Computed values

crystal & space group & system & theory & remark & bulk modulus [GPa] & expt. \\
\hline
Ca$_6$SnSiNF & F-43m & - & LDA & - & 59 & - \\
Sr$_3$CaO & Pm-3m & - & r²SCAN & - & 27 & - \\
SrSnS3 & Pm-3m & - & GGA-PBEsol & - & 62 & - \\
Sn2PtSe6 & P-3m1 & on the lattice of Sn2PtS6 & r²SCAN+rVV10 & - & 79 & - \\
V2W2C3 & C2/m & - & PET-OMat-S (machine-learned potential) & - & 276 & - \\
ordered Ba$_{0.25}$Ca$_{0.75}$O$_3$ & C2 & - & SevenNet-l3i5 (machine-learned potential) & - & 62 & - \\
KInPo & P2$_1$/m & - & GGA-PBEsol & - & 18 & - \\
CsGeO$_6$I & P312 & - & r²SCAN & - & 63 & - \\
Cs$_6$BiSbSe$_6$ & R3m & - & PET-OMAD-S (machine-learned potential) & - & 12 & - \\
NbC & P-6m2 & - & MACE-MPA-0 (machine-learned potential) & - & 338 & NbC (Fm-3m): bulk modulus = 300 GPa (room-temperature experiment of Brown et al. 1966) \\
CoPt$_3$ & Pm-3m & - & AM05 & - & 269 & - \\
Ru$_4$PdGa$_5$ & P4/mmm & - & r²SCAN & - & 208 & - \\
Hf$_3$PtS$_8$ & P-3m1 & - & PET-MAD-S 1.6+D3(BJ) (machine-learned potential) & - & 40 & - \\
MgZn$_3$Hg$_2$S$_6$ & P1 & - & GGA-PBEsol & - & 68 & - \\
Sc$_8$ZrP$_6$ & R-3 & at 1.5 gigapascals & GGA-PBEsol & - & 78 & - \\
TaCo & P4/mmm & - & HSE & doubtful: a missing or small moment may come from starting with too little spin, or none & 244 & - \\